With LDA, we obtain for ZnNaCs$_{2}$F$_{6}$ (space group Fm$\bar{3}$m, No. 225) (remark: doubtful: it includes the strain energy of another functional's geometry) a formation enthalpy of -2.61 eV per atom.
With r2SCAN, we obtain for Ba2LuWO6 (space group P4/mmm) (P4/mmm order with 33% unlike pairs) a density of 8.256 g/cc and an average nearest-neighbor distance ⟨d$_{NN}$⟩ of 2.195 Å.
Calculations on Zr$_{4}$N$_{2}$O$_{5}$ (space group I4cm, No. 108) (+1% biaxial strain in the (110) plane) with PBEsol yield a lowest optical phonon frequency at Γ (imaginary shown as negative) of 124.5 cm-1, an average electronic part of the relative permittivity of 6.588 and a long-wavelength refractive index n$_{∞}$ averaged over polarisation directions of 2.567.
Calculations on Os$_{2}$LaGe$_{2}$ (space group I4/mmm, No. 139) (on the lattice of PuOs2Ge2) with HSE06 yield a calculated band gap of 0.00 eV.
With MACE-MPA-0 (machine-learned potential), we obtain for Sn9Si7 (space group P3m1) (-1.5% biaxial strain in the (0001) plane) a volume per atom of 27.9 A^3/atom.
Calculations on Bi$_{2}$CdS$_{4}$ (space group C2/m, No. 12) with PBEsol yield a formation enthalpy of -0.47 eV per atom.
With r2SCAN, we obtain for WCuO$_{3}$F$_{2}$ (space group P2$_{1}$/m, No. 11) (at 4 GPa) a calculated band gap of 1.56 eV.
With rVV10, we obtain for C$_{10}$H$_{10}$O$_{4}$S$_{2}$ (space group P$\bar{1}$, No. 2) (at 2 GPa) (remark: doubtful) a m$_{e}$* of 2.15 m0.
Calculations on AlIn$_{5}$As$_{4}$Sb$_{2}$ (space group P3m1, No. 156) with PBEsol yield a formation enthalpy of -0.15 eV per atom.
With HSE06, we obtain for CuAsSe$_{4}$ (space group C2/m, No. 12) a calculated band gap of 0.00 eV.
With HSE06, we obtain for SnCd$_{2}$SiP$_{4}$ (space group I$\bar{4}$, No. 82) a m$_{e}$* of 0.14 m0.
With rVV10, we obtain for CBr$_{2}$Se$_{4}$ (space group Pna2$_{1}$, No. 33) (-1.5% uniaxial strain along [010]) (remark: doubtful: it relaxed to a cell whose proportions differ from the given one's by over 8%) a volume per atom of 26.8 A^3/atom. In the lab, unstrained CBr2Se4 (Pna21) shows a volume of 26.82 Å³/atom (diffraction).